Simulation summary

crystal	space group	case	method	remark	result	measured
monoclinic hafnium zirconium tantalum oxide (HfZrTa2O8)	#6	uniaxially strained by -4.5% along [100]	PET-MAD-S 1.6 (machine-learned potential)	-	strain energy 10.27 meV per atom; uniaxial stress (tension positive) -7.881 GPa	-
Zn3Sc2O6	R3m	on the lattice of Zn3In2O6	PBEsol	-	electron effective mass m* 0.30 m_e	-
GaAl2N3	Immm	+1.6% uniaxial strain along [100]	PBEsol	-	lowest q = 0 optical phonon frequency ν_opt (minus sign if imaginary) 179.1 cm^-1; orientationally averaged electronic relative permittivity ε_r,∞ 5.998; n_avg (long-wavelength limit, mean over directions) 2.449	GaAl2N3 (alloy, P63mc): refractive index = 2.211 (film, along c, prism coupling at 632.8 nm)
orthorhombic AsBrCuGa	#24	uniaxially strained by -1.5% along [100]	PET-OMAD-S+D3(BJ) (machine-learned potential)	-	average volume per atom 22 Å³/atom	-
rhombohedral lithium titanium molybdenum oxide (Li2TiMoO6)	#146	-	CHGNet 0.3.0 (machine-learned potential)	-	bulk elastic modulus 68 GPa	-
PdAu	R-3m	+1% biaxial strain in the (0001) plane, other dimensions held	PW91	-	D(E) averaged from about 0.2 eV below to about 0.2 eV above E_F 0.633 states/eV per atom; mean Fermi velocity ⟨v_F⟩ 5.152 10⁵ m/s	-
rhombohedral gallium vanadium carbide (GaVC2)	#160	-	AM05	-	electron effective mass m* 0.56 m_e	-
GeSi2N4	Pm	+1% uniaxial strain along [010]	GFN1-xTB (tight binding)	-	average volume per atom 12 Å³/atom	-
In2BN3	P3m1	-	PBEsol	doubtful: the gap is so narrow that the bands may be inverted	electron effective mass m* 0.06 m_e	-
KLaZrTiO6	I-4	-	PET-MAD-S 1.6 (machine-learned potential)	-	average volume per atom 13 Å³/atom	-
hexagonal NbSSe	#187	+1.5% biaxial (0001) strain at constant perpendicular cell length	GFN1-xTB (tight binding)	-	D(E) averaged from about 0.4 eV below to about 0.4 eV above E_F 1.059 states/eV per atom; strain energy 3.517 meV per atom; ⟨σ_∥⟩ (tension positive) 1.858 GPa	-
LuSc2AlN4	I-4m2	-	revTPSS	doubtful: it includes the strain energy of another functional's geometry	E_f -1.7 eV/atom	-
TiTaC2	P2/m	-	r2SCAN	-	cell parameter a 5.391 Å; b-axis lattice constant 3.118 Å; unit cell dimension c 7.631 Å; calculated density 9.819 g/cm^3; nearest-neighbor distance averaged over all atoms 2.177 Å; lattice angle β of the conventional cell 90.06 °	-
trigonal SSe7Ta2W2	#156	-	r2SCAN	-	D(E) averaged from about 0.4 eV below to about 0.4 eV above E_F 0.342 states/eV per atom	-
Ga4Al2P5Sb	Pm	-	PET-MAD-S 1.6 (machine-learned potential)	-	lowest q = 0 optical phonon frequency ν_opt (minus sign if imaginary) 57.32 cm^-1	-
Ga3AlPAs3	Amm2	-0.8% uniaxial strain along [010]	GLLB-SC	-	hole conductivity effective mass (directional harmonic mean) 0.170 m_e	-
rhombohedral Hg2Mg3S4Se	#160	ε_biax = -1% in the (0001) plane	SevenNet-0 (machine-learned potential)	-	strain energy 1.215 meV per atom; ⟨σ_∥⟩ (tension positive) -0.779 GPa	-
Sr2TaSnO6	P4/mmm	-	MACE-MPA-0 (machine-learned potential)	-	elastic stiffness coefficient c44 55.96 GPa; Hill-averaged Poisson ratio 0.160; longitudinal acoustic velocity (polycrystalline average) 4.848 km s⁻¹; isotropic aggregate V_S 3.085 km s⁻¹; Debye temperature (elastic) 418.4 K	-
AgCuGa2Se4	I-4	-2.25% uniaxial strain along [110], other dimensions held	PBEsol	-	nearest-neighbor distance averaged over all atoms 2.409 Å; minimum first-shell distance around Ga 2.409 Å; longest Ga–X distance (X = first-shell neighbor) 2.429 Å	-
8H-SZn	-	ε_biax = +2% in the (0001) plane	GLLB-SC	-	theoretical bandgap energy 3.5 eV	unstrained SZn (8H, P63mc): band gap = 3.83 eV
trigonal AlAs5Ga5Sb	#156	-	r2SCAN	-	polycrystalline shear modulus in the Voigt-Reuss-Hill approximation 43.56 GPa; polycrystalline Young's modulus (Hill) 107.8 GPa; elastic stiffness coefficient c11 132.4 GPa; elastic stiffness coefficient c12 42.85 GPa; elastic stiffness coefficient c13 27.35 GPa; elastic stiffness coefficient c33 157.0 GPa	-
AlC2Zr3 MAX phase	-	-	LDA (VWN)	-	theoretical bandgap energy 0.0 eV	-
tetragonal beryllium magnesium oxide (Be3MgO4)	#121	ε_biax = -0.5% in the (100) plane	PBE0	-	theoretical minimum vertical band gap 8.488 eV	-
Cd5SeTe4	I4/mmm	-	PBE	without LO-TO splitting	ω_max(Γ) 130 cm^-1	-